Calculated properties

1. ruthenium iron phosphide RuFeP₄ in No. 10, ε_biax = +2% in the (001) plane: hybrid DFT (HSE06) a 5.088 Å, lattice parameter b 2.838 Å, unit-cell edge length c 5.723 Å, D_calc 5.642 g/cm3, average nearest-neighbor distance 2.263 Å, distance from iron to the closest atom in its first coordination shell 2.259 Å
2. Heusler SnCo₂Ti in No. 225, ε_biax = +1.5% in the (110) plane: MACE-MPA-0 (machine-learned potential) mean atomic volume 14.1 Å³/atom; vs measured: unstrained SnCo2Ti (Fm-3m): volume = 13.91 Å³/atom (diffraction)
3. intermetallic ZrTa₂Ti₃Sn₃ in No. 38: DFT (r2SCAN) formation energy -0.22 eV per atom
4. Ti2SnN in P63/mmc, +1% biaxial strain in the (0001) plane: DFT (r2SCAN) mean atomic volume 14.7 Å³/atom